With GW (G₀W₀@r2SCAN), we obtain for MgSc$_2$Te$_4$ (space group R-3m, No. 166) a computed lowest direct bandgap of 2.678 eV.
Calculations on HfO2 (space group Pnma) with revTPSS yield a computed lowest direct bandgap of 4.964 eV. In the lab, HfO2 (monoclinic, P21/c) shows a smallest direct gap of 5.61 eV (powder, 300 K, diffuse reflectance).
With PBEsol+D3, we obtain for germanium dioxide (space group P2$_1$, No. 4) a computed lowest direct bandgap of 3.484 eV. Experimentally, GeO2 (rutile, P42/mnm) has a band gap of 4.6 eV.
With r²SCAN, we obtain for K$_3$ClBr$_2$ (space group P-3m1, No. 164) a computed lowest direct bandgap of 5.146 eV.
Calculations on C$_7$H$_5$F$_2$NO (space group P2$_1$, No. 4) (4 GPa) with HSE06+D3(BJ) yield a computed lowest direct bandgap of 4.683 eV.
With PBE0, we obtain for In$_2$GaAlP$_4$ (space group R3m, No. 160) ((0001)-plane biaxial strain: -1.6%) a computed lowest direct bandgap of 2.478 eV.
With HSE, we obtain for Ag$_2$SiSSe$_2$ (space group Cmc2$_1$, No. 36) a computed lowest direct bandgap of 2.286 eV.
Calculations on Ga$_2$Al$_2$NSb$_3$ (space group C2, No. 5) with LAK yield a computed lowest direct bandgap of 0.578 eV.
With GGA-PBEsol, we obtain for Hf$_3$ZrO$_8$ (space group I-42m, No. 121) a computed lowest direct bandgap of 4.394 eV.
Calculations on CaSnBr4 (space group C2/m) with DD-RSH-CAM yield a computed lowest direct bandgap of 4.204 eV.
With HSE, we obtain for TlLi$_2$BiCl$_6$ (space group R-3, No. 148) a computed lowest direct bandgap of 4.279 eV.
Calculations on C$_7$H$_3$ClN$_2$O$_2$ (space group P-1, No. 2) (+1.6% uniaxial strain parallel to [010]) with DFT-LDA yield a computed lowest direct bandgap of 2.551 eV.
Calculations on orthorhombic perovskite bismuth indate (space group Pna2$_1$, No. 33) (+1.6% uniaxial strain parallel to [010]) with HSE yield a computed lowest direct bandgap of 4.257 eV.
With HSE, we obtain for CaMgTi4O10 (space group Amm2) a computed lowest direct bandgap of 4.699 eV and a directionally averaged hole effective mass (harmonic mean) of 2.110 m₀.
With RS-DDH, we obtain for Mg2PbCl6 (space group P-31m) (+1.5% biaxial strain in the (0001) plane) a computed lowest direct bandgap of 6.219 eV.
With GGA-PBEsol, we obtain for Ba2CdAs2 (space group Ibam) (+1.5% shear strain between [001] and [010]) a computed lowest direct bandgap of 0.739 eV.
With HSE06+D3(BJ), we obtain for HfZr2S2Te4 (space group Cm) (+2.4% biaxial strain in the (001) plane, other dimensions held) a computed lowest direct bandgap of 0.725 eV.
Calculations on KAgC$_2$N$_2$ (space group R-3m, No. 166) (-1% uniaxial strain parallel to [1-100]) with HSE yield a computed lowest direct bandgap of 4.753 eV.
Calculations on thiourea (CH$_4$N$_2$S) phase VI (space group Pnma, No. 62) (4 GPa) with DD-r2SCANH yield a computed lowest direct bandgap of 5.370 eV.
With r2SCAN0, we obtain for YInPbCl6 (space group P312) a computed lowest direct bandgap of 5.640 eV.
Calculations on C16H16N2Te4 (space group P-1) with vdW-DF3-opt1 yield a computed lowest direct bandgap of 0.711 eV.
Calculations on HgB$_2$GeO$_6$ (space group R-3, No. 148) with HSE yield a computed lowest direct bandgap of 4.099 eV.
With GGA-PBEsol, we obtain for Ca$_2$Y$_3$ScO$_8$ (space group Cm, No. 8) a computed lowest direct bandgap of 3.095 eV.
Calculations on Ag2O (space group Imma) with HSE yield a computed lowest direct bandgap of 1.814 eV. Measurements on Ag2O (Pn-3m) find a band gap of 1.2 eV.